Calculated properties

Ti6GaN (space group R-3) was studied in vdW-DF3-opt1, where its computed band gap equals 0.00 eV.
Mg2Si2PSb2As (space group C2) was studied in GGA-PBEsol, where its computed band gap equals 0.57 eV.
Within GGA-PBEsol, Li2Lu2STe3 (space group C2) is found to have a computed band gap of 1.97 eV.
Within r²SCAN, Ag2GaBO4 (space group I-4) (under biaxial strain of +1.5% in the (001) plane, other dimensions fixed) is found to have a computed band gap of 0.86 eV.
wolframite-type GaTaO4 was studied in HSE, where its computed band gap equals 5.17 eV. When GaTaO4 (P2/c) is measured, the band gap is 4.61 eV (powder, diffuse reflectance).
Within HSE, Cs2MoF5 (space group P4/mmm) ((001) biaxial strain, ε = +0.75%) (remark: not the ground state) is found to have a computed band gap of 3.35 eV.
Within revPBE0, CdY4Se7 (space group Cm) is found to have a computed band gap of 2.21 eV.
Within HISS, NbV3C4 (space group Pmmm) is found to have a computed band gap of 0.00 eV.
Within r²SCAN, BeCd3Te4 (space group I-42m) is found to have a computed band gap of 1.65 eV.
Within revTPSS, Sc3TiN4 (space group Cmmm) is found to have a computed band gap of 0.00 eV.
Within DFT-LDA, Rb2PdH6 (space group Fm-3m) (+1.6% uniaxial strain along [110], other dimensions held) is found to have a computed band gap of 3.21 eV.
Mg3Cd3Se5Te (space group P3m1) (uniaxial [0001] strain of -0.8%) was studied in r²SCAN, where its computed band gap equals 1.05 eV.